## GdYGe2 [Amm2]
r2SCAN results
total magnetic moment per atom: 1.8 μB/atom

## ordered WSe0.5Te1.5 [Pm]
optB88-vdW results
average volume per atom: 26 Å3/atom

## GeBi2Se4 [R3m], free-standing 2D crystal, 2 monolayers
LDA results
remark: doubtful: the k-mesh, or the interpolation on it, may be too coarse
work function: 4.7 eV

## Te2Se [C2], (1 0 0) surface plane, 10.8 Å thick layer
r2SCAN results
ionization potential: 4.9 eV

## 6H-silicon carbide
PBEsol results
lattice constant a: 3.081 Å
unit-cell parameter c: 15.12 Å
experimental value: a = 3.08, c = 15.11 Å (α, hexagonal, 300 K)

## TiIrO4 [Cmmm], neutral Ir monovacancy, relative to the pure elements, supercell of 24 atoms
LDA results
energy of formation: 3.8 eV

## L21 LuCu2In, (1 1 0) surface plane, 4.6 Å thick layer
PET-OMat-S (machine-learned potential) results
surface energy γ: 1.1 J/m^2

## InAlGa4As6 [P3m1]
GFN1-xTB (tight binding) results
highest Γ-point phonon frequency of the simulation cell: 337.1 cm⁻¹
ΔE_mix vs. P3m1 InGa5As6 and P3m1 InAl5As6: -24.64 meV/atom

## zinc metastannate [C2/m], (0 0 1) surface plane, 22.6 Å thick layer
PBE results
calculated minimum direct band gap: 1.763 eV
experimental value: bulk ZnSnO3 (R-3): band gap = 3.7 eV (powder, optical absorption)

## Li6AsPO8 [Pm]
r2SCAN results
remark: doubtful
hole effective mass (harmonic mean over directions): 3.527 m0

## w-BN [P63mc], (10-10) surface, 6.6 Å film
non-SCC DFTB+LJ (tight binding) results
surface energy γ: -2.0 J/m^2

## MgCdZnTe3 [P3m1]
PBEsol+D3 results
electron effective mass m*: 0.08 m0

## bcc tantalum, neutral interstitial O atom, calculated in a cell of 32 atoms
AM05 results
mean density of states in a window of roughly ±0.4 eV centred on EF: 1.121 states/eV per atom

## calcite-type GaBO3 [R-3c], neutral O vacancy, 40-atom cell, from the pure elements
PW91 results
remark: doubtful: it includes the strain energy of another functional's geometry
energy of formation: 5.7 eV

## zinc sulfide [P3m1], neutral Zn monovacancy (site 1 of 8), calculated in a cell of 48 atoms
PBE results
average displacement of first-nearest-neighbor atoms away from the defect site: -0.037 Å
max. displacement of host atoms: 0.082 Å

## ordered Ta0.5Nb0.5Co3 [P4/mmm], neutral Nb on the Ta site, relative to the pure elements, supercell of 32 atoms
PET-OMat-S (machine-learned potential) results
energy of formation: 0.4 eV

## In2GaSb3 [P3m1]
PBEsol results
lattice constant a: 4.517 Å
unit-cell parameter c: 11.08 Å
crystal density: 5.637 g/cm^3
average nearest-neighbour interatomic distance: 2.735 Å
shortest nearest-neighbor distance: 2.652 Å

## magnesium germanium nitride [P3m1], (11-20) surface plane, 8.0 Å thick layer
revPBE+D3(BJ) results
ionization potential: 4.5 eV

## Co2Al3 [C2/m], (1 0 0) surface plane, 3.7 Å thick layer
EAM (force field) results
surface energy γ: 1.5 J/m^2

## Li16Nb2N8O [R-3], neutral O interstitial, 27-atom cell, from the pure elements
PBE results
energy of formation: -0.5 eV

## zinc-blende InSb [F-43m], (110) surface, 9.4 Å film
PBE results
ionization potential: 4.6 eV
experimental value: ionisation energy = 4.84 eV (single crystal, (110) face, 1x1 surface)

## Hf2TiNb3N6 [P3m1], neutral N monovacancy (site 5 of 6), calculated in a cell of 48 atoms
PBE results
mean density of states in a window of roughly ±0.4 eV centred on EF: 0.345 states/eV per atom

## Cd5SSe2Te2 [Cm]
PBE results
average nearest-neighbor distance around Cd (CN = 4): 2.736 Å

## CoNi4Si10 [Immm], substitutional Zn on the Ni site (site 2 of 2), sublattice concentration 1/8
r2SCAN results
mean density of states in a window of roughly ±0.4 eV centred on EF: 0.251 states/eV per atom

## HfWO4 [P4/mmm], (101) surface, 8.6 Å film
LDA results
mean density of states in a window of roughly ±0.2 eV centred on EF: 0.541 states/eV per atom

## Na2AlGaSi4O12 [C2]
PBEsol+D3(BJ) results
remark: doubtful: it includes the strain energy of another functional's geometry
ΔE_mix vs. C2/c NaAlSi2O6 and C2/c NaGaSi2O6: 0.173 meV/atom

## BiSbSeTe2 [R3m], free-standing 2D crystal, 2 monolayers
PBE+D3(BJ) results
energy of cleavage: 0.5 J/m^2

## titanium dioxide [Pnma], (0 0 1) surface plane, 13.5 Å thick layer
PBEsol results
electron affinity χ: 4.0 eV
experimental value: TiO2 (phase not stated): electron affinity = 4.1 eV (from conduction band minimum versus vacuum)

## AlN [P-6m2]
PBE results
remark: doubtful: it includes the strain energy of another functional's geometry
formation energy: -0.9 eV atom⁻¹
experimental value: AlN (P63mc): formation enthalpy = -75.6 kcal/mol (single crystal, 298.15 K, oxygen combustion calorimetry)

## zircon-type ZrSiO4, (1 1 0) surface plane, 9.4 Å thick layer
MACE-MPA-0 (machine-learned potential) results
surface energy γ: 1.1 J/m^2

## D024 TiPd3, (0001) surface plane, 11.3 Å thick layer
MEAM (force field) results
surface energy γ: 2.0 J/m^2

## θ-alumina
HSE06@PBE results
calculated band gap: 6.5 eV
experimental value: band gap = 7.4 eV (θ)